## SnCdS2 in R-3m
HSE results
theoretical smallest direct gap: 1.208 eV

## Ba2BiSbO6 in R-3, +2% biaxial strain in the (0001) plane, other dimensions held
DD-RSH-CAM results
theoretical smallest direct gap: 4.758 eV

## HfS2 in Fd-3m
HSEsol results
theoretical smallest direct gap: 1.291 eV

## SnSiS4 in I-4, on the lattice of GeSiS4
GGA-PBEsol results
theoretical smallest direct gap: 1.959 eV

## RbLiHgSe2 in I-4m2
HSE results
theoretical smallest direct gap: 1.597 eV

## TiPtSSe3 in Pm, +0.75% biaxial strain in the (100) plane
HSE06+D3(BJ) results
theoretical smallest direct gap: 0.709 eV
total energy per atom referenced to zero strain: 1.050 meV per atom
average in-plane normal stress (+ tensile, − compressive): 1.294 GPa

## Li2Al2SSe3 in C2
HISS+SOC results
theoretical smallest direct gap: 4.327 eV

## ScVO4 in P2/c, -2.4% uniaxial strain along [010]
r2SCANh results
theoretical smallest direct gap: 3.255 eV
lab value: unstrained ScVO4 (I41/amd): optical gap = 3.49 eV (77 K, lowest band of the luminescence excitation spectrum)

## cotunnite-type PbBr2, at 6 GPa
HSE results
theoretical smallest direct gap: 4.097 eV
lab value: PbBr2 (Pnma) at ambient pressure: optical gap = 3.97 eV (8 K, polarized reflectance)

## Rb2NaInF6 in I4/m, +1.2% biaxial strain in the (110) plane
LDA results
theoretical smallest direct gap: 5.230 eV

## Hf2SSe3 in P-3m1
HISS+SOC results
theoretical smallest direct gap: 1.518 eV
lab value: Hf2SSe3 (alloy, P-3m1): band gap = 1.35 eV (300 K, optical absorption edge)

## Ca4BiSe2I in I4/mmm
vdW-DF-cx results
theoretical smallest direct gap: 1.031 eV

## Ga2AlN3 in I-4m2, -2.25% biaxial strain in the (110) plane
PBEsol+D3(BJ) results
theoretical smallest direct gap: 2.620 eV
lab value: Ga2AlN3 (alloy, P63mc): band gap = 4.09 eV (film, photoluminescence peak)

## Pb2GeSe2Te in P3m1, on the lattice of Pb2SnSe2Te
evGW0@r2SCAN results
theoretical smallest direct gap: 1.101 eV

## RbBaSb in F-43m
HSE results
theoretical smallest direct gap: 1.869 eV

## AcRhH6 in R-3m, -3% biaxial strain in the (0001) plane
HSE results
theoretical smallest direct gap: 3.268 eV
total energy per atom referenced to zero strain: 8.655 meV per atom
average in-plane normal stress (+ tensile, − compressive): -4.767 GPa

## gamma-CsPbI3 in Pnma, +1% biaxial strain in the (001) plane
PBEsol+D3 results
theoretical smallest direct gap: 2.499 eV

## BeHg4Se5 in I-4
PBE0 results
theoretical smallest direct gap: 1.160 eV

## YCd2PO6 in R-3
HSE results
theoretical smallest direct gap: 3.635 eV

## InPS3Se in P1
GW (G0W0@HSE06) results
theoretical smallest direct gap: 3.946 eV

## NaAgCdSnS4 in I-4, on the lattice of NaAgZnSnS4
PBEsol+D3 results
theoretical smallest direct gap: 1.017 eV

## Ag2Bi2S3Se in C2
evGW0@r2SCAN results
theoretical smallest direct gap: 1.144 eV

## Sn2HfGeN4 in Cm, +2% uniaxial strain along [010]
RS-DDH results
theoretical smallest direct gap: 2.326 eV

## Mg3CdZn4Se8 in P3m1, on the lattice of Mg3CdZn4S8
HSE results
theoretical smallest direct gap: 2.522 eV